Q: What does r2SCAN+rVV10 give for Hf3Te4 (space group C2/m)?
A: The C11 is 128 GPa, the C12 is 41.6 GPa, the C13 is 36.3 GPa, the C22 is 113 GPa, the C23 is 50.7 GPa and the C33 is 151 GPa.

Q: What does r2SCAN give for YIn(BO3)2 (space group R-3)?
A: The energy spacing of the two uppermost valence bands is 0.21 eV.

Q: What does r2SCAN+rVV10 give for PbCPH6Cl3 (space group Pm)?
A: The energy above hull (E_hull) is 10 meV atom⁻¹, the cohesive energy E_c is 3.29 eV/atom, the ρ_calc is 3.16 g/cm3 and the formation energy per atom including spin-orbit coupling is -0.570 eV/atom.

Task: estimate the r2SCAN result for Li2Pb3HfS6 (space group C2/m).
Answer: effective mass of electrons at an angle of 14° to [101] 0.59 m_0, effective mass of electrons at an angle of 14° to [10−1] 0.85 m_0 and b-axis electron effective mass 1.4 m_0

Task: estimate the r2SCAN result for Ba2FeIr3O12 (space group R-3m).
Answer: magnetic moment at the Fe site -2.50 μB and magnetic moment at the Ir site 0.52 μB

Task: estimate the r2SCAN result for CaNiPdAs2 (space group I-4m2).
Answer: ⟨ε_2^inter⟩ (800–2500 nm) 20

Task: estimate the r2SCAN+U result for Rb2KNpF6 (space group P21/c).
Answer: volume magnetization μ_0M 0.22 T

Task: estimate the r2SCAN+U+rVV10 result for CsMoBr6 (space group C2/c).
Answer: shear modulus 8.2 GPa, Young modulus 20.9 GPa, Poisson's coefficient ν 0.27, ρ_calc 4.65 g/cm3, bulk modulus (K) 15.4 GPa and universal elastic anisotropy index 0.15

Q: What does r2SCAN give for Rb2LiZnF6 (space group R-3m)?
A: The maximum ρλ over the transport axes is 268 ×10⁻¹⁶ Ω m² and the spin polarization P of the electric current is -100 %.

Task: estimate the r2SCAN+U result for KCa2PuO6 (space group R3).
Answer: average Bader charge of K 0.84 e, average Bader charge of Ca 1.61 e, average Bader charge of Pu 2.72 e and average Bader charge of O -1.13 e

Task: estimate the r2SCAN result for HgVS2 (space group Pmc21).
Answer: V/N 20.4 Å3/atom

Q: What does r2SCAN+U give for MgMn2F6 (space group R-3)?
A: The C15 is 4.8 GPa.

Task: estimate the r2SCAN result for NpPtPH (space group P3m1).
Answer: maximum ρλ over the transport axes 28.5 ×10⁻¹⁶ Ω m² and spin polarization P of the electric current -14 %

In the lab, EuZn2Sb2 (P-3m1) shows a saturation moment per atom of 1.44 μB (trigonal CaAl2Si2-type, single crystal, in a saturating field, 2 K, SQUID magnetometry).
Q: What does r2SCAN+rVV10 give for EuZn2Sb2 (space group P-3m1)?
A: The volume magnetization μ_0M is 0.63 T and the spin polarization at E_F is 80 %.

Q: What does r2SCAN give for LaFeAl11 (space group C2/m)?
A: The La 5d orbital occupancy per atom is 2.5, the band center ε_5d − E_F of occupied La states is -2.71 eV, the La 4f orbital occupancy per atom is 0.2, the band center ε_4f − E_F of occupied La states is -1.29 eV, the Fe 3d orbital occupancy per atom is 7.0 and the band center ε_3d − E_F of occupied Fe states is -2.21 eV.

Q: What does r2SCAN+rVV10 shifted to the HSE06 gap give for Sr3Ca2Bi4 (space group P21/c)?
A: The theoretical energy difference ΔE (absorption onset minus band gap) is 0.25 eV, the E_onset (direct absorption, α = 10/μm) is 1.92 eV, the coefficient of direct absorption for 589 nm light is 15 per μm and the theoretical maximum power conversion efficiency of a 0.5 μm thick solar cell from direct absorption is 5.7 %.